Computed values

Crystal, Symmetry, Case, Theory, Remark, Calculated bandgap [eV], experiment
CrAu₃, #139, -, PBEsol+SOC, -, 0.00, -
VSeS, Pm, spins alternating (001) planes, v2-sregTM, -, 0.00, -
HgPbSe₂, #115, -, HSE06 hybrid DFT, -, 0.76, -
β-GaS, -, "uniaxially strained by +1.5% along [112̄0], zero transverse strain", optB88-vdW, -, 1.56, "unstrained GaS (beta polytype, hexagonal, P63/mmc): band gap = 2.53 eV (300 K, photomodulated reflectance)"
K₂NaGeOF₅, #107, +0.75% biaxial strain parallel to (110), r2SCAN meta-GGA, -, 4.14, -
Zr₂VSb, #123, -, SOGGA, -, 0.00, -
TiPt2S4Te2, C2/m, -, DFT-LDA, doubtful: the gap is so narrow that the bands may be crossed or inverted, 0.13, -
Ti₂HfS₄Se₂, #8, 2 GPa, HSE12, -, 0.83, -
BiNS₂F₆, #65, -, HSE06+D3, -, 3.06, -
Sc3GeN, Pm-3m, -, r²SCAN+SOC, -, 0.00, -
ZrS₂, #166, -, HSE06 hybrid DFT, -, 1.75, "ZrS2 (C6, P-3m1): band gap = 1.68 eV (indirect)"
HfWO5, Cm, on the lattice of TiWO5, r2SCAN meta-GGA, -, 0.93, -